{"formula": "CuGa2PdY", "sg": "I-4m2, #119", "xc": "r2SCAN", "DOS(EF) [per eV per atom]": 0.56}
{"formula": "GaMgMnO4", "sg": "P4122, #91", "xc": "r2SCAN+U", "3d-projected electron count per Mn site in the occupied bands": 4.9, "normalized first moment of the occupied Mn 3d projected density of states about the VBM [eV]": -3.87, "4s-projected electron count per Ga site in the occupied bands": 0.5, "normalized first moment of the occupied Ga 4s projected density of states about the VBM [eV]": -6.88, "4p-projected electron count per Ga site in the occupied bands": 0.7, "normalized first moment of the occupied Ga 4p projected density of states about the VBM [eV]": -4.82}
{"formula": "delta-H2Ti", "sg": "Fm-3m, #225", "xc": "r2SCAN", "ΔHf [eV/atom]": -0.54, "expt.": "formation enthalpy -144.4 kJ/mol (powder, experimental value quoted from a compilation)"}
{"formula": "B2CoIr2Lu", "sg": "Cmmm, #65", "xc": "r2SCAN", "unscreened plasma energy of the conduction electrons [eV]": 3.59, "lowest principal unscreened plasma frequency [eV]": 2.46, "lowest plasmon frequency [eV]": 22.20, "total solar absorptance of an opaque surface [%]": 45, "luminous transmittance of a 10 nm thick film [%]": 23, "spectral width of the indefinite-permittivity range [eV]": 0.00}
{"formula": "KEu(NH2)4", "sg": "C2/c", "xc": "r2SCAN", "me* [m_e]": 12.00}
{"formula": "SbSn3Te4", "sg": "I4/mmm, #139", "xc": "r2SCAN+rVV10", "remark": "metallic, and in good metals electrons carry most of the heat", "B/G": 3.10, "longitudinal wave velocity [km s⁻¹]": 3.24, "S-wave velocity VS [km s⁻¹]": 1.54, "Debye velocity [km s⁻¹]": 1.73, "T_Debye [K]": 163, "κL,min [W/m·K]": 0.35}
{"formula": "Ga3Mg8Sn2", "sg": "Cmmm, #65", "xc": "r2SCAN", "reflectance at 450 nm [%]": 65, "reflectance at 550 nm [%]": 62, "reflectance at 633 nm [%]": 61, "reflectance at 650 nm [%]": 61}
{"formula": "CaMg2AgIn4", "sg": "R-3m", "xc": "r2SCAN", "Ca 3d partial density of states at the Fermi level per eV per Ca atom": 0.40, "Ag 4d partial density of states at the Fermi level per eV per Ag atom": 0.071, "In 5s partial density of states at the Fermi level per eV per In atom": 0.14, "In 5p partial density of states at the Fermi level per eV per In atom": 0.48}
{"formula": "CuMg2O6Te", "sg": "P1, #1", "xc": "r2SCAN", "elastic stiffness constant C45 [GPa]": 1.2, "elastic stiffness constant C46 [GPa]": -2.8, "elastic stiffness constant C56 [GPa]": -6.4}
{"formula": "Mo7Ta3", "sg": "C2/m, #12", "xc": "r2SCAN", "bulk modulus K [GPa]": 254}
{"formula": "Ni5AsSe2", "sg": "I4/mmm", "xc": "r2SCAN+rVV10", "reflectance at 450 nm [%]": 45, "reflectance at 550 nm [%]": 62, "reflectance at 633 nm [%]": 64, "reflectance at 650 nm [%]": 64}
{"formula": "AgMg3Sc2", "sg": "Pmm2, #25", "xc": "r2SCAN", "ρ_calc [g/cm³]": 3.41}
{"formula": "AgCu5P", "sg": "P4/mmm, #123", "xc": "r2SCAN", "remark": "metallic, and in good metals electrons carry most of the heat", "B/G": 4.00, "longitudinal wave velocity [km s⁻¹]": 4.68, "S-wave velocity VS [km s⁻¹]": 2.03, "Debye velocity [km s⁻¹]": 2.29, "T_Debye [K]": 289, "κL,min [W/m·K]": 0.87}
{"formula": "Ca2PdSi", "sg": "R3m, #160", "xc": "r2SCAN+rVV10", "unscreened plasma energy of the conduction electrons [eV]": 3.91, "lowest principal unscreened plasma frequency [eV]": 2.55, "lowest plasmon frequency [eV]": 4.05, "energy width of the transparent range above the plasmon [eV]": 0.00, "plasmonic figure of merit −ε′/ε″ at 633 nm": 1.1, "total solar absorptance of an opaque surface [%]": 39}
{"formula": "CrCs2O12Te3", "sg": "R-3m, #166", "xc": "r2SCAN", "electron effective mass in the ab plane [m_e]": 3.4, "electron m* (∥ c) [m_e]": 1.0}
{"formula": "Mg3Ni3O8Pt", "sg": "R-3m, #166", "xc": "r2SCAN+U", "elastic stiffness constant C11 [GPa]": 291, "elastic stiffness constant C12 [GPa]": 102, "elastic stiffness constant C13 [GPa]": 96.8, "elastic stiffness constant C33 [GPa]": 275, "elastic stiffness constant C44 [GPa]": 93.5, "elastic stiffness constant C14 [GPa]": -2.3}